Crystal	Space group	System	Functional	Result	experiment
TiW3	Ama2	-	PBE+SOC	density of states within about 0.2 eV of the Fermi level 0.879 states/eV per atom	-
CaPbZr2O6	P4/mmm, No. 123	-	HSE06@PBE	computed smallest direct gap 4.248 eV	-
anatase-type ZrO2	-	-1% isotropic strain within the (110) plane	DFT-PBEsol	volume 14 Å³ per atom	unstrained ZrO2 (P21/c): volume = 11.70 Å³/atom (diffraction)
HfTaAl3C4	P-6m2, No. 187	uniaxially strained by +1.6% along [1-100]	SevenNet-l3i5 (machine-learned potential)	volume 12 Å³ per atom	-
NaSr2LaTi4O12	P-42m, No. 111	+1.6% (001) biaxial strain, out-of-plane dimension fixed	revPBE+U	energy relative to the unstrained cell 6.714 meV/atom; mean in-plane stress, positive in tension 5.253 GPa	-
GeSiCSn	P3m1, No. 156	-1% isotropic strain within the (0001) plane	optB88-vdW	density of states within about 0.2 eV of the Fermi level 0.045 states/eV per atom; energy relative to the unstrained cell 2.753 meV/atom; mean in-plane stress, positive in tension -2.326 GPa	-
SrTiO3	P63/mmc, No. 194	+3.6% (0001) biaxial strain, out-of-plane dimension fixed	DFT-PBE	hole mass (harmonic mean over directions) 1.548 m_e	-
TiWO5	Amm2	+2.4% biaxial strain in the (010) plane	PBEsol+U	volume 13 Å³ per atom	-